## Ir6Zn3ZrAl2 [#71]
HSE06 hybrid DFT results
mean atomic volume: 14.1 Å³ per atom

## CaNi3Al2 [#191], at 4 GPa
DFT-LDA results
mean atomic volume: 13.8 Å³ per atom

## Ti5Ga [Cmmm], +2% uniaxial strain along [001]
HISS results
mean atomic volume: 16.6 Å³ per atom

## ZrPdNiSn [F-43m]
HSEsol results
mean atomic volume: 16.2 Å³ per atom

## Sr4Ag [#221]
HSE06 hybrid DFT results
mean atomic volume: 51.0 Å³ per atom

## NaAgPtBr6 [#149]
optB88-vdW results
mean atomic volume: 29.3 Å³ per atom

## MnS [#119]
HSE06 hybrid DFT results
mean atomic volume: 22.2 Å³ per atom
measured: MnS (F-43m): volume 21.95 Å³/atom (diffraction)

## PbH4 [#15], at 8 GPa
rVV10 results
mean atomic volume: 9.1 Å³ per atom